- Al2MgO4 spinel: MACE-MPA-0 (machine-learned potential) (remark: without LO-TO splitting) maximum zone-center phonon frequency (no LO-TO splitting) 729 cm^-1 [measured: highest zone-centre phonon = 768 cm⁻¹ (cubic spinel, single crystal, confocal Raman)]
- Ni4CoY in #65: GGA-PBEsol lattice parameter along the a axis 4.866 Å, lattice constant b 8.253 Å, unit-cell edge length c 3.901 Å, calculated density 8.111 g/cm³, avg. NN distance r_NN 2.446 Å
- B4PN3 in #215: RPBE m_e* 0.36 mₑ
- SnNi2LaSi in #107: GGA-PBEsol mean atomic volume 18 Å³/atom
- TiTaSi2 in #65: PET-OMAD-S (machine-learned potential) lowest ω_opt(Γ) (< 0 if imaginary) -58.59 cm^-1
- Ge2Sb2Te5 in Cm: GGA-PBEsol shortest bond length from Ge to its first coordination sphere 2.739 Å, maximum first-shell Ge–neighbour separation r_max 3.211 Å
- IrBr3, 2D sheet: PET-OMat-S (machine-learned potential) lowest ω_opt(Γ) (< 0 if imaginary) 74.67 cm^-1
- Ga4CdZnO8 in #216, at a pressure of 10 GPa: GFN1-xTB (tight binding) (remark: doubtful: the cell isn't fully relaxed) mean atomic volume 11 Å³/atom
- TaNbRu2 in P4/mmm, -3% biaxial strain in the (100) plane: PET-OMat-S (machine-learned potential) mean atomic volume 16 Å³/atom
- SnGe3Si2N8 in #6, [010]–[001] shear strain: +1.5%: GGA-PBE directionally averaged hole effective mass (harmonic mean) 1.554 mₑ, energy difference ΔE with respect to the unstrained lattice 0.530 meV atom⁻¹, τ_shear 0.803 GPa
- Ge3Si3N8 in #9: GGA-PBE lattice parameter along the a axis 8.053 Å, lattice constant b 13.91 Å, unit-cell edge length c 5.831 Å, calculated density 4.213 g/cm³, avg. NN distance r_NN 1.772 Å, cell angle beta (conventional cell) 90.83 deg
- LaLuAl2O6 in P4/mmm, at 4 GPa: LAK calculated min. direct gap 4.092 eV
- GeC in #156, -3% isotropic strain within the (0001) plane: GGA-PBEsol (remark: without LO-TO splitting) maximum zone-center phonon frequency (no LO-TO splitting) 797 cm^-1
- VBaO2S in #25, opposite spins on successive (010) layers: GGA-PBEsol mean atomic volume 17 Å³/atom
- Al4GaInN6 in #156, at a pressure of 2.5 GPa: PET-OMat-S (machine-learned potential) mean atomic volume 11 Å³/atom
- C15 ZrFe2 in Fd-3m, -2.25% uniaxial strain along [110]: optB88-vdW magnetic moment per atom 0.9 μ_B/atom [measured: unstrained ZrFe2 (C15, Fd-3m): saturation moment per atom = 1.07 μB (4.2 K)]
- wurtzite GaSb in #186: GGA-PBEsol modulus of rigidity (Hill average) 29.33 GPa, Hill Young's modulus E_H 73.51 GPa, C11 94.46 GPa, C12 33.60 GPa, C13 21.58 GPa, C33 104.7 GPa [measured: GaSb (cubic, F-43m): Young's modulus = 76 GPa (298 K); GaSb (phase not stated): shear modulus = 34.2 GPa (isotropic average)]
- Ta2SrBaO6 in #123: PET-OMat-S (machine-learned potential) bulk elastic modulus 178 GPa
- Ga3AlP3As in #8: r²SCAN lattice parameter along the a axis 12.92 Å, lattice constant b 3.896 Å, unit-cell edge length c 6.750 Å, calculated density 4.009 g/cm³, avg. NN distance r_NN 2.371 Å, cell angle beta (conventional cell) 100.0 deg
- ZrSi4C5 in #156: GGA-PBEsol m_e* 0.27 mₑ
- AlMn3 in #139, +2% isotropic strain within the (001) plane: GGA-PBEsol mean atomic volume 12 Å³/atom
- Ni3Pd2Fe in #99: MACE-MPA-0 (machine-learned potential) (remark: without LO-TO splitting) maximum zone-center phonon frequency (no LO-TO splitting) 243 cm^-1
- TiSiO4 in #26: rigid-ion Morse (force field) mean atomic volume 19 Å³/atom
- VTiMoNbSi4 in #25, +2.4% isotropic strain within the (010) plane: LDA average DOS within approximately ±0.2 eV of the Fermi level 0.588 states/eV per atom, energy difference ΔE with respect to the unstrained lattice 9.711 meV atom⁻¹, mean biaxial stress (tension positive) 4.052 GPa